| Formula | Space group | System | experiment | Functional | Remark | Result |
|---|---|---|---|---|---|---|
| NBT (NaBiTi2O6) | #146 | +0.8% uniaxial strain along [0001] | unstrained Bi0.5Na0.5TiO3 (rhombohedral perovskite, R3c): band gap = 3.3 eV | hybrid DFT (HSE06) | - | theoretical smallest direct gap 4.199 eV |
| HgGa5 | #187 | - | - | DFT (LDA) | - | density of states within about 0.2 eV of the Fermi level 0.350 states/eV per atom |
| HfSnO4 | P-3m1 | - | - | DFT (r2SCAN) | - | hole mass (harmonic mean over directions) 1.705 m_e |
| ordered Hf0.75Ti0.25O2 | #121 | - | - | LAK | - | electron effective mass 3.11 m_e |
| Mg2CdZn5O8 | #160 | -0.75% biaxial strain in the (0001) plane | - | DFT-PBE | - | energy relative to the unstrained cell 1.309 meV/atom; mean in-plane stress, positive in tension -1.629 GPa |
| 2H-copper(I) gallium oxide | - | - | - | DFT (LDA) | doubtful: it includes the strain energy of another functional's geometry | formation energy -1.57 eV/atom |
| ZrWSi2 | #47 | at 6 GPa | - | DFT (LDA) | - | volume 14.9 Å³/atom |
| SiGe | R-3m | -0.75% biaxial strain in the (0001) plane | - | optB88-vdW | - | volume 21.9 Å³/atom |